At the r2SCAN meta-GGA level, ordered Mg₀.₂₅Zn₀.₇₅O in Amm2 (ε_[010] = -2.4%, uniaxial) shows a unit-cell parameter a of 3.218 Å, a b-axis lattice constant of 6.298 Å, a unit cell dimension c of 9.278 Å, a density ρ of 5.023 g/cm^3, an average nearest-neighbour interatomic distance of 1.963 Å and a distance from oxygen to the closest atom in its first coordination shell of 1.956 Å.
According to PBE+D3(BJ), MoSeTe in P63mc (-0.5% biaxial strain in the (0001) plane) has a unit-cell parameter a of 3.369 Å, a unit cell dimension c of 13.20 Å, a density ρ of 7.744 g/cm^3, an average nearest-neighbour interatomic distance of 2.593 Å, a distance from tellurium to the closest atom in its first coordination shell of 2.709 Å and a maximum first-shell bond length around tellurium of 2.709 Å.
When Ge (Fd-3m) is measured, the density is 5.36 g/cm³ (298 K). When Ge (P63/mmc) is measured, a = 3.986, c = 6.577 Å (nanostructure, synchrotron X-ray diffraction). According to GGA-PBEsol, hexagonal-diamond germanium in P6₃/mmc has a unit-cell parameter a of 4.008 Å, a unit cell dimension c of 6.607 Å, a density ρ of 5.249 g/cm^3, an average nearest-neighbour interatomic distance of 2.459 Å, a distance from germanium to the closest atom in its first coordination shell of 2.459 Å and a maximum first-shell bond length around germanium of 2.472 Å.
According to GGA-PBEsol, CuNi₂Ru₂ in C2/m ((100) biaxial strain, ε = -0.8%) has a unit-cell parameter a of 8.565 Å, a b-axis lattice constant of 2.561 Å, a unit cell dimension c of 6.197 Å, a density ρ of 10.79 g/cm^3, an average nearest-neighbour interatomic distance of 2.484 Å and a distance from nickel to the closest atom in its first coordination shell of 2.452 Å.
At the GGA-PBEsol level, ordered Sn₀.₂₅Si₀.₇₅O₂ in P3 ((0001) biaxial strain, ε = -3%) shows a unit-cell parameter a of 5.044 Å, a unit cell dimension c of 9.110 Å, a density ρ of 2.738 g/cm^3, an average nearest-neighbour interatomic distance of 1.643 Å, a distance from oxygen to the closest atom in its first coordination shell of 1.609 Å and a maximum first-shell bond length around oxygen of 1.630 Å.
According to GGA-PBEsol, Al₄Ni₃Pt in R3 (at 6 gigapascals) has a unit-cell parameter a of 6.511 Å, a unit cell dimension c of 8.023 Å, a density ρ of 8.101 g/cm^3, an average nearest-neighbour interatomic distance of 2.398 Å, a distance from platinum to the closest atom in its first coordination shell of 2.463 Å and a maximum first-shell bond length around platinum of 2.850 Å.
According to GGA-PBE, Ir₃RuO₈ in Cmmm has a unit-cell parameter a of 6.413 Å, a b-axis lattice constant of 6.414 Å, a unit cell dimension c of 6.348 Å, a density ρ of 10.25 g/cm^3 and an average nearest-neighbour interatomic distance of 1.975 Å.
In the lab, unstrained CuGaO2 (R-3m) shows a density of 6.034 g/cm³ (X-ray). According to GGA-PBEsol, copper gallium oxide (CuGaO₂) in R3m (ε_[1-100] = -0.5%, uniaxial) has a unit-cell parameter a of 3.238 Å, a unit cell dimension c of 15.61 Å, a density ρ of 5.782 g/cm^3, an average nearest-neighbour interatomic distance of 1.898 Å, a distance from copper to the closest atom in its first coordination shell of 1.949 Å and a maximum first-shell bond length around copper of 1.960 Å.
According to PBE+D3(BJ), VSnSe2S2 in P3m1 (-4.5% uniaxial strain along [1-100]) has a unit-cell parameter a of 3.452 Å, a unit cell dimension c of 11.69 Å, a density ρ of 5.234 g/cm^3, an average nearest-neighbour interatomic distance of 2.483 Å, a distance from vanadium to the closest atom in its first coordination shell of 2.352 Å and a maximum first-shell bond length around vanadium of 2.570 Å.
According to GGA-PBEsol, ordered SnS₀.₂Se₀.₄Te₀.₄ in Imm2 ((100) biaxial strain, ε = +1%) has a unit-cell parameter a of 4.232 Å, a b-axis lattice constant of 6.135 Å, a unit cell dimension c of 21.58 Å, a density ρ of 6.156 g/cm^3, an average nearest-neighbour interatomic distance of 2.954 Å and a distance from sulfur to the closest atom in its first coordination shell of 2.856 Å.
At the GGA-PBE level, ordered In₀.₂₅Ga₀.₇₅P₀.₇₅Sb₀.₂₅ in Pmm2 shows a unit-cell parameter a of 4.061 Å, a b-axis lattice constant of 8.249 Å, a unit cell dimension c of 5.767 Å, a density ρ of 4.630 g/cm^3, an average nearest-neighbour interatomic distance of 2.455 Å and a distance from phosphorus to the closest atom in its first coordination shell of 2.392 Å.
At the GGA-PBE level, Mo₅W₂N₇ in P-6m2 ((0001) biaxial strain, ε = -1.5%) shows a unit-cell parameter a of 2.832 Å, a unit cell dimension c of 20.27 Å, a density ρ of 11.15 g/cm^3, an average nearest-neighbour interatomic distance of 2.170 Å, a distance from molybdenum to the closest atom in its first coordination shell of 2.172 Å and a maximum first-shell bond length around molybdenum of 2.229 Å.
In the lab, PrFeO3 (Pnma) shows a = 3.887 Å (perovskite, cubic or pseudocubic cell, on the paper's own axes). At the PBE+U level, PrFeO3 in Pnma shows a unit-cell parameter a of 5.669 Å, a b-axis lattice constant of 7.876 Å and a unit cell dimension c of 5.523 Å.
When NaSi (C2/c) is measured, a = 12.157, b = 6.549, c = 11.159 Å (powder XRD, on the paper's own axes). At the GGA-PBEsol level, NaSi in C2/c (+1.6% biaxial strain in the (001) plane) shows a unit-cell parameter a of 12.07 Å, a b-axis lattice constant of 6.487 Å, a unit cell dimension c of 10.89 Å, a density ρ of 1.810 g/cm^3, an average nearest-neighbour interatomic distance of 2.656 Å and a distance from silicon to the closest atom in its first coordination shell of 2.390 Å.
According to r2SCAN meta-GGA, ordered Hf₀.₂₅Zr₀.₅Ti₀.₂₅O₂ in P2/m ((001) biaxial strain, ε = -1%) has a unit-cell parameter a of 4.736 Å, a b-axis lattice constant of 3.153 Å, a unit cell dimension c of 9.698 Å, a density ρ of 6.154 g/cm^3, an average nearest-neighbour interatomic distance of 2.031 Å and a distance from hafnium to the closest atom in its first coordination shell of 2.072 Å.
At the GGA-PBE level, FeTbCa in Pnma shows a unit-cell parameter a of 5.802 Å, a b-axis lattice constant of 3.717 Å and a unit cell dimension c of 15.12 Å.
When AlLa3N (Pm-3m) is measured, a = 5.07 Å (cubic, nitrogen-deficient). According to GGA-PBEsol, antiperovskite AlLa₃N in Pm-3m has a unit-cell parameter a of 5.027 Å, a density ρ of 5.981 g/cm^3 and an average nearest-neighbour interatomic distance of 2.722 Å.
As measured, unstrained Ni2SrAs2 (ThCr2Si2-type tetragonal, I4/mmm) has a = 4.137, c = 10.188 Å (single crystal, 124 K, single-crystal x-ray diffraction). According to GGA-PBE, Ni₂SrAs₂ in I4/mmm ((001) biaxial strain, ε = +3%) has a unit-cell parameter a of 4.279 Å, a unit cell dimension c of 10.16 Å, a density ρ of 6.336 g/cm^3, an average nearest-neighbour interatomic distance of 2.589 Å, a distance from strontium to the closest atom in its first coordination shell of 3.320 Å and a maximum first-shell bond length around strontium of 4.279 Å.
At the GGA-PBEsol level, BiCuLi₂ in Fm-3m (at 8 gigapascals) shows a unit-cell parameter a of 6.132 Å, a density ρ of 8.249 g/cm^3, an average nearest-neighbour interatomic distance of 2.655 Å, a distance from lithium to the closest atom in its first coordination shell of 2.655 Å, a maximum first-shell bond length around lithium of 2.655 Å and a volume change of -12.27 %.
According to GGA-PBEsol, ordered Cd₀.₇₅Zn₀.₂₅Se in Cm ((010) biaxial strain, ε = +2%) has a unit-cell parameter a of 15.96 Å, a b-axis lattice constant of 4.131 Å, a unit cell dimension c of 7.466 Å, a density ρ of 5.479 g/cm^3, an average nearest-neighbour interatomic distance of 2.561 Å and a distance from cadmium to the closest atom in its first coordination shell of 2.621 Å.
According to GGA-PBE, Au₂PdPt in P2/m (ε_[001] = +1%, uniaxial) has a unit-cell parameter a of 4.957 Å, a b-axis lattice constant of 2.855 Å, a unit cell dimension c of 5.013 Å, a density ρ of 17.33 g/cm^3, an average nearest-neighbour interatomic distance of 2.855 Å and a distance from platinum to the closest atom in its first coordination shell of 2.855 Å.
According to GGA-PBEsol, Al₂TlCAs in P4mm has a unit-cell parameter a of 3.844 Å, a unit cell dimension c of 6.823 Å, a density ρ of 5.686 g/cm^3, an average nearest-neighbour interatomic distance of 2.262 Å, a distance from arsenic to the closest atom in its first coordination shell of 2.505 Å and a maximum first-shell bond length around arsenic of 2.505 Å.
Experiment gives LiCl (P63mc) a = 3.852, c = 6.118 Å (film, 223 K, powder X-ray diffraction). Experiment gives LiCl (cubic, Fm-3m) at ambient pressure a density of 2.07 g/cm³ (298 K). According to GGA-PBE, wurtzite lithium chloride (at 1 gigapascals) has a unit-cell parameter a of 3.875 Å, a unit cell dimension c of 6.194 Å, a density ρ of 1.747 g/cm^3, an average nearest-neighbour interatomic distance of 2.355 Å, a distance from chlorine to the closest atom in its first coordination shell of 2.355 Å and a maximum first-shell bond length around chlorine of 2.362 Å.
At the GGA-PBEsol level, Pb2HfTaO6 in P4/mmm (-1% biaxial strain in the (001) plane) shows a unit-cell parameter a of 4.038 Å, a unit cell dimension c of 8.194 Å, a density ρ of 10.81 g/cm^3, an average nearest-neighbour interatomic distance of 2.180 Å, a distance from oxygen to the closest atom in its first coordination shell of 2.000 Å and a maximum first-shell bond length around oxygen of 2.097 Å.
According to r2SCAN meta-GGA, ordered Sn₀.₅Ge₀.₅S in P4/mmm has a unit-cell parameter a of 3.973 Å, a unit cell dimension c of 5.616 Å, a density ρ of 4.784 g/cm^3 and an average nearest-neighbour interatomic distance of 2.808 Å.
As measured, unstrained CsO2 (C11, I4/mmm) has a = 6.28 Å (face-centred tetragonal cell). As measured, unstrained CsO2 (tetragonal, I4/mmm) has a density of 3.77 g/cm³ (298 K). According to r2SCAN meta-GGA, tetragonal cesium superoxide ((001) biaxial strain, ε = +2%) has a unit-cell parameter a of 4.457 Å, a unit cell dimension c of 7.220 Å, a density ρ of 3.819 g/cm^3, an average nearest-neighbour interatomic distance of 1.867 Å and a strain along the (001) plane normal of -0.284 %.
At the GGA-PBE level, ordered Ge₀.₆₂₅Si₀.₃₇₅ in P3m1 shows a unit-cell parameter a of 3.986 Å, a unit cell dimension c of 13.08 Å, a density ρ of 4.127 g/cm^3, an average nearest-neighbour interatomic distance of 2.438 Å, a distance from germanium to the closest atom in its first coordination shell of 2.426 Å and a maximum first-shell bond length around germanium of 2.485 Å.
At the GGA-PBE level, Fe₂₁Sc₂B₆ in Fm-3m shows a unit-cell parameter a of 10.72 Å.
At the GGA-PBEsol level, Ga₂InP₃ in Imm2 (at 8 gigapascals) shows a unit-cell parameter a of 3.823 Å, a b-axis lattice constant of 11.51 Å, a unit cell dimension c of 5.443 Å, a density ρ of 4.817 g/cm^3, an average nearest-neighbour interatomic distance of 2.316 Å and a distance from gallium to the closest atom in its first coordination shell of 2.287 Å.
At the PBE+U level, Na2FeGaF7 in Imma shows a unit-cell parameter a of 7.281 Å, a b-axis lattice constant of 10.60 Å and a unit cell dimension c of 7.651 Å.
According to GGA-PBEsol, TiGeSi₂N₄O₂ in P1 (ε_[010] = +1.2%, uniaxial) has a unit-cell parameter a of 5.070 Å, a b-axis lattice constant of 5.493 Å, a unit cell dimension c of 5.417 Å, a density ρ of 3.295 g/cm^3, an average nearest-neighbour interatomic distance of 1.719 Å and a distance from oxygen to the closest atom in its first coordination shell of 1.647 Å.
According to r2SCAN meta-GGA, a 2D sheet of ordered W₀.₅Mo₀.₅S₁.₂₅Se₀.₇₅ (in-plane uniaxial ε = +2.4%, ⊥ shortest lattice translation) has a unit-cell parameter a of 3.217 Å, a b-axis lattice constant of 11.46 Å, an average nearest-neighbour interatomic distance of 2.441 Å, a thickness t measured between outermost atomic centres of 3.285 Å, a distance from selenium to the closest atom in its first coordination shell of 2.522 Å and a maximum first-shell bond length around selenium of 2.556 Å.